Task: estimate the GGA-PBEsol result for monoclinic Ba3 Ge4 In2 (space group C2/m).
Answer: bulk modulus B 44 GPa

Q: What does r²SCAN give for the (10-10) surface of hexagonal Cu1 In1 Y1 (space group P-62m) (thickness t = 19.3 Å)?
A: The surface formation energy is 1.46 J/m².

Q: What does BEEF-vdW give for a (110) film of Ru4CuAl5 (about 9 Å thick ({310} on the underlying cubic axes), with Ni for the outermost Ru)?
A: The mean density of states in a window of roughly ±0.2 eV centred on E<sub>F</sub> is 0.484 states/eV per atom.

Q: What does r2SCAN+D3(BJ) give for InGa3N4 (space group P3m1)?
A: The calculated maximum gap around the Fermi energy is 1.000 eV and the calculated energy separation between the highest filled and lowest empty states is 1.000 eV.
In experiments on InGa3N4 (alloy, P63mc), the band gap is 2.55 eV (film, 105 nm, 295 K, optical transmission).

Q: What does HSE give for a neutral Va<sub>Ge</sub> center (site 6 of 6) in triclinic Ge6 S1 Se4 Te1 (space group P1) (24 atoms/cell)?
A: The calculated maximum gap around the Fermi energy is 0.652 eV and the calculated energy separation between the highest filled and lowest empty states is 0.000 eV.

Q: What does GGA-PBEsol give for ZrIn2Al (space group I4/mmm)?
A: The formation energy from the elements is -0.33 eV atom⁻¹.

Q: What does r2SCANh+SOC give for trigonal Pt1 Se10 Sn4 (space group P-3m1)?
A: The calculated maximum gap around the Fermi energy is 0.585 eV and the calculated energy separation between the highest filled and lowest empty states is 0.585 eV.

Q: What does MACE-MPA-0 (machine-learned potential) give for Zr4Ti3Mn5V4 (space group I4mm)?
A: The volume per atom is 15.4 A^3/atom.

Task: estimate the PBEsol+D3 result for the (010) surface of BaN3Cl (space group P21/m) (8.9 Å film).
Answer: E<sub>vac</sub> − E<sub>VBM</sub> 5.65 eV

Q: What does PET-OMat-S (machine-learned potential) give for Cs2ZnSnTe2Se2 (space group C2)?
A: The formation energy from the elements is -0.74 eV atom⁻¹.

Q: What does r2SCAN+rVV10 give for the (10-10) surface of Nb4Mo3Ru2 (space group P-3m1) (7.7 Å film) (remark: doubtful: it includes the strain energy of another functional's geometry)?
A: The surface formation energy is 3.16 J/m².

Task: estimate the LDA result for NiAs-type TiSe (space group P6<sub>3</sub>/mmc).
Answer: mean density of states in a window of roughly ±0.4 eV centred on E<sub>F</sub> 0.717 states/eV per atom